First-principles data

Crystal & Symmetry & System & experiment & Method & Remark & Result \\
\hline
rock-salt europium telluride & - & - & EuTe (Fm-3m): highest zone-centre phonon = 109.5 cm⁻¹ (film, 5 K, far-infrared transmission) & BEEF-vdW & without LO-TO splitting & highest Γ-point phonon frequency 98 cm^-1 \\
hexagonal La$_5$Ge$_3$ & P6$_3$/mcm, #193 & - & - & SCAN & - & V/N 30.3 Å³/atom \\
2H-tungsten diselenide & P6$_3$/mmc, #194 & cell and ions relaxed in r2SCAN+rVV10 & band gap = 1.2 eV (indirect) & QSGW with the vertex & - & calculated E$_g$ 1.52 eV \\
monoclinic Cu$_3$Ba$_2$NaS$_5$ & C2/m, #12 & - & - & r2SCAN+rVV10 & - & calculated minimum direct band gap 0.96 eV \\
CsCl-type ammonium chloride & P-43m, #215 & - & - & r2SCAN+D3 & - & V/N 9.2 Å³/atom \\
alpha-calcium tetraborate & - & - & - & DFT-HSE06 & - & V/N 10.0 Å³/atom \\
D024 Ni$_3$Ti & - & - & - & vdW-DF-cx & - & bulk modulus 213 GPa \\
rhombohedral potassium iodate & R3m, #160 & - & - & RPBE & it relaxed far from the starting structure & lattice parameter a 6.492 Å; c 9.147 Å \\
chalcopyrite AgGaSe2 & I-42d & - & a = 5.985, c = 10.9 Å (chalcopyrite, 298 K) & vdW-DF2 & - & lattice parameter a 6.266 Å; c 11.538 Å \\
sanbornite (barium disilicate) & - & - & a = 13.512, b = 7.69, c = 4.634 Å (diffraction, on the paper's own axes) & DFT-r2SCAN & - & lattice parameter a 13.560 Å; length of lattice vector b 7.699 Å; c 4.632 Å \\
α-quartz GeO2 & P3121 & on the r2SCAN structure & formation enthalpy = -552.3 kJ/mol (hexagonal, 298 K) & RPA & - & E$_{form}$ -1.83 eV/atom \\
hexagonal Re$_2$C & P6$_3$/mmc, #194 & - & - & r2SCAN0 & - & E$_{form}$ -0.16 eV/atom \\
sulvanite copper niobium selenide & - & - & band gap = 2.14 eV (powder, optical absorption) & B3LYP & - & calculated E$_g$ 2.66 eV \\
orthorhombic CdTbCsSe$_3$ & Cmcm, #63 & - & - & DFT-PBEsol & - & E$_{form}$ -1.37 eV/atom \\
anduoite (ruthenium diarsenide) & - & - & volume = 16.61 Å³/atom (diffraction) & RPBE & - & V/N 17.5 Å³/atom \\
manganese metasilicate clinopyroxene & - & - & - & revPBE & - & isotropic shear modulus 24.6 GPa; polycrystalline Young's modulus E 68.8 GPa; isotropic Poisson ratio ν 0.398; stiffness matrix element C11 217 GPa; stiffness matrix element C12 87.7 GPa; stiffness matrix element C13 104 GPa \\
orthorhombic gadolinium scandate & - & - & - & r2SCAN0 & - & E$_{form}$ -3.86 eV/atom \\
spinel ZnFe2O4 & Fd-3m & - & - & revPBE & the highest polar mode's & ν$_{TO}$(Γ) 449 cm^-1 \\
face-centered tetragonal indium & - & - & shear modulus = 3.68 GPa (A6), Young's modulus = 10.7 GPa (tetragonal), Poisson's ratio = 0.4498 (tetragonal), C11 = 45.35 GPa (bct, single crystal, 300 K), C12 = 39.5 GPa (single crystal, 293 K), C13 = 41 GPa (tetragonal, In type) & AM05 & - & isotropic shear modulus 8.82 GPa; polycrystalline Young's modulus E 24.8 GPa; isotropic Poisson ratio ν 0.405; stiffness matrix element C11 66.5 GPa; stiffness matrix element C12 27.1 GPa; stiffness matrix element C13 38.6 GPa \\
cubic rhodium triarsenide & Im-3, #204 & - & bulk modulus = 130 GPa (skutterudite) & rVV10 & - & bulk modulus 107 GPa \\
kagome Sn$_2$Fe$_3$ & - & - & - & HSEsol & - & V/N 16.6 Å³/atom \\
RbTi2(PO4)3 & R-3c & - & volume = 12.97 Å³/atom (295 K, diffraction) & rev-vdW-DF2 & - & V/N 13.3 Å³/atom \\
rock-salt sodium chloride & - & - & band gap = 8.5 eV (NaCl type) & SCAN & - & calculated E$_g$ 6.04 eV \\
ThOTe & P4/nmm & - & - & revTPSS & - & E$_{form}$ -2.70 eV/atom \\